DFT results

Formula, Space group, Theory, Bandgap E_g (QSGW + vertex) [eV], E_g^dir (QSGW + vertex) [eV], experimental value
magnesium scandium selenide spinel, -, QSGW with the vertex, 2.79, 2.79, "band gap 2.3 eV (powder, optical absorption), optical gap 2.3 eV (a weak edge, below a stronger one near 2.8 eV, at 295 K, from a Tauc plot of absorption, on a powder)"
wolframite-type ScNbO4, P2/c, QSGW with the vertex, 6.20, 6.25, "band gap 4.8 eV (monoclinic wolframite-type, powder, UV-vis diffuse reflectance), optical gap 4.8 eV (from a fit with excitons, not a Tauc plot, at room temperature, by diffuse reflectance, on a powder)"
chalcopyrite magnesium silicon phosphide, -, QSGW with the vertex, 2.35, 2.35, band gap 2.03 eV (chalcopyrite)
ordered Cd0.8Zn0.2O, R3m, QSGW with the vertex, 2.14, 2.14, "Cd0.8Zn0.2O (alloy, Fm-3m): optical gap 2.52 eV (film, Optical gap)"
YWN2 (yttrium tungsten nitride), P-1, QSGW with the vertex, 0.58, 0.84, -
AgIn2PSe2, I-4m2, QSGW with the vertex, 1.08, 1.08, -
Zn2TaN3 (zinc tantalum nitride), Cmc21, QSGW with the vertex, 4.04, 4.17, "Zn2TaN3 (alloy, P63mc): band gap 2.4 eV (film, UV-Vis absorption)"
SbSiTe3, R-3, QSGW with the vertex, 1.20, 1.37, "band gap 0.6 eV (powder, optical absorption edge)"